Computed values

N12-SX gives intermetallic Al2Cu [I4/mmm] a calculated band gap of 0.00 eV. In the lab, Al2Cu (Al2Cu type, I4/mcm) shows a band gap of 0 eV (a metal, no gap). DD-RSH-CAM predicts that the aluminum tin selenide Al2SnSe [I-42d] (at 4 GPa) has a calculated band gap of 1.43 eV. DFT (LDA) predicts that Hg2Cd6S7Se [P3m1] (remark: doubtful: the gap is so narrow that the bands may be crossed or inverted) has a calculated band gap of 0.09 eV. DFT-HSE06 gives GdSF [P4/nmm] a calculated band gap of 1.83 eV. In the lab, GdSF (P4/nmm) shows a band gap of 2.53 eV (optical absorption edge). DFT-r2SCAN predicts that Ga2SiSe [Aem2] has a calculated band gap of 0.55 eV. DFT-HSE06 gives Al5PSb4 [I-4] (at 1.5 GPa) a calculated band gap of 1.74 eV. PBE0 predicts that Hg2SnSiP4 [I-4] has a calculated band gap of 1.82 eV. HSE06+D3(BJ) predicts that the niobium molybdenum selenide NbMoSe4 [P-3m1] (+1.5% uniaxial strain along [11-20]) has a calculated band gap of 0.00 eV. DFT-HSE06 gives the scandium indium sulfide ScIn3S6 [R3] a calculated band gap of 2.39 eV. DFT (LDA) predicts that In4GeBi2Te [I-42m] (on the lattice of In4GeSb2Te) has a calculated band gap of 0.00 eV. r2SCAN50 gives the manganese zinc fluoride MnZnF4 [C2/c] a calculated band gap of 8.86 eV. DFT-HSE06 predicts that the strontium lanthanum zinc silicide SrLaZn2Si2 [P-3m1] (+2.25% biaxial strain in the (0001) plane) has a calculated band gap of 0.00 eV. TASK predicts that B4Al2PSb5 [P3m1] has a calculated band gap of 0.00 eV. PBE0 predicts that the barium lanthanum ruthenium oxide Ba2LaRuO6 [R-3] (+3% uniaxial strain along [0001]) has a calculated band gap of 3.09 eV. rev-vdW-DF2 predicts that ZrVSe4 [P2/m] has a calculated band gap of 0.00 eV. PBEsol+DMFT predicts that LuNiGa5 [P4/mmm] (+1.5% biaxial strain in the (001) plane) has a calculated band gap of 0.00 eV. PBEsol+SOC predicts that intermetallic AlCoNiCu [Pmmm] has a calculated band gap of 0.00 eV. HSEsol gives the sodium bismuth tantalum oxide NaBi2TaO6 [R3] (R3 order with 100% unlike pairs) a calculated band gap of 4.29 eV. DFT-HSE06 gives the titanium platinum nickel germanide Ti5Pt3Ni2Ge5 [C2] (at 10 GPa) a calculated band gap of 1.11 eV. HISS predicts that intermetallic NbAl8 [I4/mmm] has a calculated band gap of 0.00 eV. revTPSS predicts that the indium zirconium tin nitride InZr4SnN4 [Cm] has a calculated band gap of 0.00 eV. TPSSh gives Li4HF3 [Pm-3m] (+1.5% uniaxial strain along [111], other dimensions held) a calculated band gap of 8.24 eV. BLYP gives the lead germanide PbGe3 [P-4m2] (-0.5% biaxial strain in the (110) plane) a calculated band gap of 0.00 eV. AM05 gives InAlNSb [P2_1/m] a calculated band gap of 0.00 eV.